DFT results

## RbK2ScCl6 (space group #148)
PBEsol results
average volume per atom: 31 Å^3/atom

## silver aluminate (space group P6<sub>3</sub>/mmc)
LDA results
average volume per atom: 11 Å^3/atom
expt.: volume 11.09 Å³/atom (diffraction)

## Ba<sub>2</sub>N<sub>2</sub>F (space group C2/c), +2% biaxial strain in the (001) plane
PET-MAD-S 1.6 (machine-learned potential) results
average volume per atom: 22 Å^3/atom

## Ca<sub>2</sub>HgZnSe<sub>4</sub> (calcium mercury zinc selenide) (space group R3m)
vdW-DF2 results
average volume per atom: 33 Å^3/atom

## intermetallic Pd<sub>3</sub>Mg (space group I4/mmm)
HSE06 results
average volume per atom: 15 Å^3/atom

## MgCuSe<sub>2</sub> (magnesium copper selenide) (space group Cm)
PBEsol results
average volume per atom: 23 Å^3/atom

## Ti3VAl2C2 (space group P3m1)
r2SCAN results
average volume per atom: 13 Å^3/atom

## Ge<sub>2</sub>Si<sub>7</sub>C (space group R3m)
PBEsol results
average volume per atom: 19 Å^3/atom